β-NOTa (space group P21/c) / r2SCAN meta-GGA / lattice parameter a 4.971 Å / unit cell dimension b 5.035 Å / unit-cell parameter c 5.186 Å / mass density 10.95 g/cc / ⟨d_NN⟩ 2.022 Å / ∠(a, c) of the conventional cell 99.63 °; vs expt.: a = 4.968, b = 5.037, c = 5.185 Å (powder, on the paper's own axes)